We ran HSE06 hybrid DFT on Pb4S2SeTe (Cm) (remark: doubtful) and found that its orientationally averaged effective hole mass (harmonic average) is 0.143 m_0. When CaS2Sr (R-3m) is calculated with r2SCAN meta-GGA (remark: without LO-TO splitting), the highest Γ-point phonon frequency is 260 1/cm. We ran LC-ωPBE on Ge3Si2Sn (I-4m2) and found that its theoretical E_gap is 5.08 eV. We ran DFT (PBEsol) on GaNi2SbZr2 (I-42d) and found that its C44 is 74.95 GPa, its Hill-averaged Poisson ratio is 0.259, its longitudinal sound velocity vl (polycrystalline) is 5.647 km s⁻¹, its transverse acoustic velocity vT in polycrystalline form is 3.222 km s⁻¹ and its θD^el is 409.6 K. When CuIn2 (Fm-3m) is calculated with BEEF-vdW, the density of states within about 0.2 eV of the Fermi energy is 0.373 states/eV per atom and the average electron speed at the Fermi level is 12.20 10⁵ m/s. We ran PET-OMat-S (machine-learned potential) on GeO4Si (I-4) ((1+1) SL) and found that its average κL at 300 K is 15.60 W/m·K, its phonon thermal conductivity κph in the plane normal to c at 300 K is 17.22 W/m·K, its phonon thermal conductivity along the c-axis at 300 K is 12.37 W/m·K and its isotopically pure lattice thermal conductivity κ_pure at 300 K, averaged over x, y and z is 15.81 W/m·K. When LiNa2O9 (Imm2) is calculated with DFT (PBEsol), the K0 is 31 GPa. When TiOsIrAl (F-43m) is calculated with r2SCAN meta-GGA, the atomic volume is 14.1 Å3/atom. When chalcopyrite AgAlSe2 ([001] axis strained uniaxially by +1%) is calculated with HLE16, the theoretical E_gap is 2.48 eV. Measurements on unstrained AgAlSe2 (I-42d) find a band gap of 2.55 eV. We ran r2SCAN meta-GGA on Cl4CrF2W (P-1) (remark: doubtful: it includes the strain energy of another functional's geometry) and found that its formation enthalpy is -1.57 eV atom⁻¹. We ran DFT-LDA on Mg5S3Se2 (Cm) (-2.4% isotropic strain within the (001) plane) and found that its theoretical smallest valence-to-conduction band gap at the same k-point is 2.762 eV. We ran PET-OMat-S (machine-learned potential) on Al2GaSb3 (C2221) and found that its average κL at 300 K is 26.23 W/m·K and its isotopically pure lattice thermal conductivity κ_pure at 300 K, averaged over x, y and z is 26.61 W/m·K. When Sn2PbSiO8 (C2/m) (on the lattice of Sn2GeSiO8) is calculated with r2SCAN meta-GGA (remark: doubtful: two programs disagree under PBEsol), the theoretical E_gap is 2.00 eV. When Br4InKRb2 (P2/m) is calculated with PET-OMAD-S (machine-learned potential), the atomic volume is 37.3 Å3/atom. We ran r2SCAN+SOC on Rh6ZnAgGa4 (I4/mmm) and found that its formation enthalpy is -0.56 eV atom⁻¹. When Ru2TaZr (P4/mmm) is calculated with SevenNet-0 (machine-learned potential) (remark: without LO-TO splitting), the highest Γ-point phonon frequency is 158 1/cm. We ran r2SCAN meta-GGA on N3TaV5 (Cm) and found that its mean separation ⟨d⟩ between tantalum and its 3 closest neighbors is 2.090 Å and its mean separation ⟨d⟩ between vanadium and its 3 closest neighbors is 2.002 Å. We ran DFT (PBEsol) on Co4Ge4NbTa3 (P-43m) ([110] axis strained uniaxially by -0.5%) and found that its lowest q = 0 optical phonon frequency ν_opt (minus sign if imaginary) is 120.9 1/cm. When ReAlPb (I4mm) is calculated with SOGGA, the formation enthalpy is 0.35 eV atom⁻¹. When Ti6TaSiC4 (P-6m2) is calculated with PET-MAD-S 1.6 (machine-learned potential), the K0 is 175 GPa. When cubic AlCs2F6Na (+1% isotropic strain within the (001) plane) is calculated with HSE06+BSE, the binding energy Eb of the lowest-energy direct exciton is 1.354 eV and the n at 589 nm including e–h interaction is 1.554. When Na2SnGeCl6 (R3) (-1.5% uniaxial strain along [1-100], other dimensions held) is calculated with DFT (PBEsol) (remark: without LO-TO splitting), the highest Γ-point phonon frequency is 264 1/cm. When FrInTe2 (P63/mmc) is calculated with DFT (PBEsol), the theoretical smallest valence-to-conduction band gap at the same k-point is 0.578 eV. When dhcp Pd (P63/mmc) ([11-20] axis strained uniaxially by -0.8%) is calculated with GFN1-xTB (tight binding) (remark: without LO-TO splitting), the highest Γ-point phonon frequency is 189 1/cm.